First-principles data

We ran G0W0 from r2SCAN on rutile GeO2 (start: r²SCAN) and found that its smallest direct energy gap from single-shot GW with r²SCAN orbitals and eigenvalues is 4.40 eV and its difference between the direct and fundamental band gaps (G0W0 from r2SCAN) is 0.00 eV. As measured, it has a band gap of 4.6 eV (rutile). When orthorhombic ReRh (Pnma) is calculated with r2SCAN, the phonon-limited resistivity at 300 K along the most conductive direction (r2SCAN) is 13.97 micro-ohm cm, the resistivity anisotropy ρ_max/ρ_min (r2SCAN) is 1.32, the phonon contribution to the resistivity at 77 K (Ziman formula, r2SCAN meta-GGA) is 2.04 micro-ohm cm, the temperature coefficient of resistivity (TCR) due to electron-phonon scattering at 300 K, calculated with r2SCAN is 0.370 % per K, the Drude mean free time of electrons at 300 K from the r2SCAN functional is 11.6 fs and the intraband plasma energy at the r2SCAN level is 5.24 eV. When monoclinic Sc2SiO5 (P2_1/c) is calculated with r2SCAN, the modulus of elasticity in shear is 71 GPa and the tensile modulus is 179 GPa. We ran r2SCAN on rhombohedral Tl4Ru4O13 (R-3m) and found that its formation enthalpy is -1.06 eV/atom. When full-Heusler Pd2MnSn is calculated with r2SCAN, the magnetization M is 1.09 μB/atom. In the lab, Pd2MnSn (Fm-3m) shows a saturation moment per atom of 1.058 μB (saturation magnetisation). When orthorhombic Y2CuAl (Amm2) is calculated with r2SCAN, the crystal density is 4.77 g/cm³, the formation energy with respect to competing phases is 58 meV/atom, the cohesive energy is 4.25 eV/atom and the density of states at the Fermi level is 0.87 per eV per atom. When Te vacancy in YSb3Te6 (P21/m) is calculated with the study of a defect in HSE06 (with r2SCAN+rVV10's lattice and size correction), the HSE06 defect acceptor level above the VBM is 0.44 eV and the HSE06-calculated depth of the deepest anion vacancy defect level, measured from the nearer of the VBM and CBM is 0.33 eV. When CrWO6 (P21/c) is calculated with HSE06, the formation enthalpy is -1.67 eV/atom. We ran r2SCAN on tetragonal Ba3Y2O5F2 (I4/mmm) and found that its K0 is 92 GPa. We ran r2SCAN+D4 on monoclinic Te3S2O15 (C2/c) and found that its cell volume per atom is 11.9 Å³ per atom. We ran r2SCAN+U on K3Mo2O8 (C2/m) and found that its crystal density is 3.24 g/cm³ and its formation energy with respect to competing phases is 86 meV/atom. We ran r2SCAN on orthorhombic Mn4FeCo3(100) surface (Immm) and found that its γ_surf is 2.23 J m⁻².